First-principles data

## RaTl2Bi2Se2 [R-3m]
r2SCAN+rVV10 results
cell volume per atom: 35 Å^3/atom

## LiPtCd2 [Fm-3m]
r²SCAN results
cell volume per atom: 17 Å^3/atom

## TlAlCl4 [I4_1/a]
r²SCAN results
cell volume per atom: 30 Å^3/atom

## rutile-type MnF2
r2SCAN+U results
cell volume per atom: 13 Å^3/atom
experiment: volume = 13.10 Å³/atom (diffraction)

## RuRhSb2 [Pmc2_1]
r2SCAN+rVV10 results
cell volume per atom: 18 Å^3/atom

## GaBr2O4(ClO2) [P2_1]
r²SCAN results
cell volume per atom: 18 Å^3/atom

## MnS [P6_3/mmc]
r2SCAN+rVV10 results
cell volume per atom: 17 Å^3/atom
experiment: MnS (F-43m): volume = 21.95 Å³/atom (diffraction)

## Hg2O [P3_121]
r2SCAN+rVV10 results
cell volume per atom: 19 Å^3/atom

## rock-salt LaSb [Fm-3m]
r²SCAN results
cell volume per atom: 35 Å^3/atom
experiment: volume = 34.17 Å³/atom (diffraction)

## CoSeCl [Pmmn]
r2SCAN+rVV10 results
cell volume per atom: 19 Å^3/atom

## La2ZnO4 [I4/mmm]
r²SCAN results
cell volume per atom: 15 Å^3/atom

## SrCuGe3 [I4mm]
r²SCAN results
cell volume per atom: 20 Å^3/atom

## YAuSi [P6_3/mmc]
r²SCAN results
cell volume per atom: 21 Å^3/atom
experiment: YAuSi (P63mc): volume = 20.03 Å³/atom (diffraction)

## double perovskite Cs2NaSbCl6 [Fm-3m]
HSE06 results
cell volume per atom: 32 Å^3/atom

## KNaSeS2 [Cmc21]
r2SCAN+rVV10 results
cell volume per atom: 24 Å^3/atom

## Bi(BF4)F2 [P1]
r2SCAN+rVV10 results
cell volume per atom: 13 Å^3/atom

## Y2C [R-3m]
PBEsol results
cell volume per atom: 22 Å^3/atom
experiment: volume = 22.71 Å³/atom (diffraction)

## Sr7Tl6Br2 [Cmmm]
r2SCAN+rVV10 results
cell volume per atom: 33 Å^3/atom

## LuTiN2 [R-3m]
r²SCAN results
cell volume per atom: 11 Å^3/atom

## Bi2NiFeO6 [R3]
r2SCAN+U results
cell volume per atom: 12 Å^3/atom

## LiHfON [Pmmn]
r2SCAN+D4 results
cell volume per atom: 11 Å^3/atom

## Tl2TeS3 [Pnma]
r2SCAN+rVV10 results
cell volume per atom: 32 Å^3/atom
experiment: volume = 27.41 Å³/atom (293 K, diffraction)

## LaNi5Sb3 [Pnma]
r²SCAN results
cell volume per atom: 17 Å^3/atom

## Li2CuVO4 [I-42m]
r2SCAN+rVV10 results
cell volume per atom: 11 Å^3/atom

## Li3TlCl6 [P-31c]
r2SCAN+rVV10 results
cell volume per atom: 21 Å^3/atom

## Ni11P5 [R3]
r²SCAN results
cell volume per atom: 11 Å^3/atom

## TaVC2 [P6_3/mmc]
r²SCAN results
cell volume per atom: 10 Å^3/atom

## Ba2GePoO6 [Fm-3m]
HSE06 results
cell volume per atom: 14 Å^3/atom

## rutile IrO2
vdW-DF3-opt2 results
cell volume per atom: 11 Å^3/atom
experiment: volume = 10.68 Å³/atom (diffraction)

## Ti2Sn [P6_3/mmc]
r²SCAN results
cell volume per atom: 18 Å^3/atom
experiment: volume = 17.81 Å³/atom (diffraction)

## Ta3AsSe3 [P6_3/m]
PBEsol results
cell volume per atom: 21 Å^3/atom

## cubic SrTiO3 [Pm-3m]
r²SCAN results
cell volume per atom: 12 Å^3/atom
experiment: volume = 11.91 Å³/atom (diffraction)